* rhombohedral C₅N₄ [R3c, rhombohedral], ε_biax = +3% in the (112̄0) plane: mTASK median energy of the optical transitions 9.816 eV
* α-PbO₂, external pressure of 8 GPa: PET-OMat-S (machine-learned potential) volume 13 Å³/atom; vs expt.: PbO2 (Pbcn) at ambient pressure: volume = 13.49 Å³/atom (diffraction)
* monoclinic Zr₄N₄BrClI₂ [C2, monoclinic]: HSE06+D3 energy relative to the Fmm2 order -9.684 meV/atom
* hexagonal PbTe [P6₃/mmc, hexagonal], +1% [0001] uniaxial strain: r²SCAN calculated band gap 0.4 eV; vs expt.: unstrained PbTe (rock salt, Fm-3m): band gap = 0.19 eV (4 K, earlier experiment)
* trigonal B₄N₂PAs [P3m1, trigonal]: MS-PBEl volume 9 Å³/atom
* tetragonal OCl₂ [I4₁/amd, tetragonal]: HSE06+D3 lattice constant a 7.869 Å, lattice constant c 9.855 Å, density 1.892 g/cm³, mean distance to the nearest neighbour 1.680 Å, shortest distance from O to its first shell of neighbours 1.680 Å, longest distance from O to its first shell of neighbours 1.680 Å
* orthorhombic AgSbTe₂ [Cmmm, orthorhombic]: PBEsol formation energy 0.0 eV/atom; vs expt.: AgSbTe2 (Fm-3m): formation enthalpy = -44.5 kJ/mol (298 K, EMF)
* hexagonal Ti₆Bi₂P [P6̄2m, hexagonal]: r²SCAN calculated band gap 0.0 eV